DFT results

With LDA, we obtain for V7NbC8 (space group No. 156) an E_form of 0.0 eV per atom.
Calculations on BaSi2 (space group No. 191) with HSE yield a DOS within ~0.2 eV of E_F of 0.506 states/eV per atom and a ⟨v_F⟩ of 6.945 10⁵ m/s.
With BLYP, we obtain for AuNb4 (space group No. 69) a DOS within ~0.2 eV of E_F of 0.891 states/eV per atom.
With GGA-PBEsol, we obtain for IrNdSb (space group No. 109) (at 3 GPa) a net spin moment of 1.0 Bohr magnetons per atom.
Calculations on Ag3Nb5 (space group No. 35) (using the W5Ag3 cell parameters) with r2SCAN+SOC yield a DOS within ~0.2 eV of E_F of 0.739 states/eV per atom.
Calculations on Sn2AuPdNi2 (space group No. 129) with r²SCAN yield an average volume per atom of 17 Å^3/atom.
With BEEF-vdW, we obtain for CuCePO (space group No. 166) a computed minimum direct energy gap of 0.180 eV.
With PET-MAD-S 1.6 (machine-learned potential), we obtain for MoAs2 (space group No. 12) ((010) in-plane biaxial strain of +1%) an average volume per atom of 17 Å^3/atom. When unstrained MoAs2 (C2) is measured, the volume is 16.77 Å³/atom (diffraction).
With r²SCAN, we obtain for CoRhNiAg (space group Cmm2) (on the lattice of RuRhNiAg) a DOS within ~0.2 eV of E_F of 1.002 states/eV per atom, a ⟨v_F⟩ of 3.250 10⁵ m/s, a spin polarization near the Fermi level of -64.98 % and a highest spin magnetic moment among all atomic sites of 2.053 μB.
With OFR2, we obtain for AgTa (space group No. 67) an average volume per atom of 17 Å^3/atom.
Calculations on ordered MoSe0.25Te1.75 (space group No. 156) ((0001) in-plane biaxial strain of -3.6%) with rev-vdW-DF2 yield an energy relative to the unstrained structure of 34.47 meV atom⁻¹ and an average of the two in-plane principal stresses (tension taken as positive) of -6.449 GPa.
With PET-OMat-S (machine-learned potential), we obtain for SnGa2Te (space group No. 122) (uniaxial [100] strain of +3%) an average volume per atom of 32 Å^3/atom.